DFT results

Within HSE06, ZrNi₂Si₂ (No. 139) ((001) biaxial strain, ε = -1.2%) is found to have a softest optical mode frequency at q = 0 (negative if unstable) of 170.4 cm^-1.

TaHfMoRh (No. 99) was studied in PBEsol, where its softest optical mode frequency at q = 0 (negative if unstable) equals 77.09 cm^-1, its basal-plane ρe-ph at room temperature equals 15.18 uOhm cm, its phonon resistivity ρph parallel to c at room temperature equals 28.68 uOhm cm, its λ equals 0.218 and its mean free path le of conduction electrons at room temperature equals 14.03 nm.

Experiment gives MgO2 (Pa-3) an optical gap of 4.41 eV (nanostructure, UV-Vis absorption). Within HSE06, MgO₂ (No. 205) ((001) biaxial strain, ε = -1.5%) is found to have a theoretical band gap of 6.60 eV.

Within rev-vdW-DF2, Hf3TeSe5 (P31m) is found to have an elastic stiffness constant C33 of 35.71 GPa, an elastic stiffness constant C44 of 10.82 GPa and a νH of 0.218.

Within r2SCAN, Ga4NP2Sb (P3m1) is found to have a cell volume per atom of 19.9 Å^3/atom.

TaTi2C (P63/mmc) was studied in PBEsol+DMFT, where its maximum long-time d-shell magnetic moment in the paramagnetic phase equals 0.087 Bohr magnetons, its largest equal-time local magnetic moment of any d shell equals 1.546 Bohr magnetons and its m*/m_band equals 1.072.

wolframite-type ScTaO₄ (-2% strain applied along the [100] axis) was studied in r2SCAN (remark: without LO-TO splitting), where its highest optical phonon frequency at Γ equals 838 cm^-1.

Ba₃SiSe₃SO (No. 8) was studied in r2SCAN+D3(BJ)-ATM (remark: doubtful), where its electron effective mass equals 0.82 m_0.

W₂IrCuAl₂ (No. 22) was studied in SCAN+rVV10, where its cell volume per atom equals 14.5 Å^3/atom.

LaYSc₂Au₄Ga₄ (No. 12) was studied in LDA, where its theoretical band gap equals 0.00 eV.

Cu₂GeSSe₂ (No. 44) was studied in optB88-vdW, where its theoretical band gap equals 0.00 eV.

ordered LaSn₀.₂₅Ge₀.₇₅ (No. 8) ((010) biaxial strain, ε = -2%) was studied in PET-OMat-S (machine-learned potential), where its cell volume per atom equals 27.9 Å^3/atom.